Calculated properties

When VCl3 in R-3 is calculated with LDA, the spin moment of vanadium is 1.60 μB. We ran G0W0 from PBE on Nb3Se5Cl7 in P21/m (based on the r²SCAN-rVV10 crystal structure) and found that its calculated band-gap energy is 2.02 eV. Experimentally, it has a band gap of 1.49 eV (monoclinic, 300 K). We ran LAK on zinc-blende cadmium monosulfide in F-43m and found that its v_L is 4.28 km s⁻¹, its shear wave velocity is 2.03 km s⁻¹ and its θ_Debye is 225 K. In experiments on CdS (P63mc), the transverse speed of sound is 1.79 km/s. In experiments on CdS (wurtzite, P63mc), the longitudinal speed of sound is 4.24 km/s and the Debye temperature is 215 K (calorimetric, low-temperature limit). We ran vdW-DF2 on rock-salt strontium monoxide and found that its formation energy is -3.13 eV atom⁻¹. In the lab, SrO (Fm-3m) shows a formation enthalpy of -592 kJ/mol (298 K). We ran RPBE on Ti4O7 (tetratitanium heptaoxide) in P-1 and found that its atomic volume is 11.0 Å³ per atom. In experiments on it, the volume is 10.59 Å³/atom (diffraction). When Ce8Sb2S15 in I41cd is calculated with PBEsol, the formation energy is -1.66 eV atom⁻¹. When Pt5Se4 in P21/c is calculated with r2SCAN+D3, the atomic volume is 18.5 Å³ per atom. As measured, Pt5Se4 (P21/c) has a volume of 18.35 Å³/atom (diffraction). When orthorhombic germanium(II) sulfide in Pnma is calculated with HSE06, the calculated min. direct gap is 1.73 eV. When it is measured, the smallest direct gap is 1.7 eV (single crystal, 20 K, photoreflectance). When face-centered cubic strontium is calculated with vdW-DF2, the atomic volume is 54.5 Å³ per atom. When it is measured, the volume is 56.32 Å³/atom (diffraction). We ran r2SCAN+D4 on chalcopyrite copper aluminium disulphide and found that its B_0 is 91 GPa. When it is measured, the bulk modulus is 99 GPa (300 K, X-ray diffraction under pressure). When LiN3 in C2/m is calculated with RPBE, the G (polycrystalline average) is 10.7 GPa, the polycrystalline Young's modulus E is 28.6 GPa, the isotropic Poisson's ratio is 0.336, the elastic modulus C11 is 36.7 GPa, the elastic modulus C12 is 21.2 GPa and the elastic modulus C13 is 10.8 GPa. We ran r2SCANh on AuI (aurous iodide) in P42/ncm and found that its calculated band-gap energy is 2.75 eV.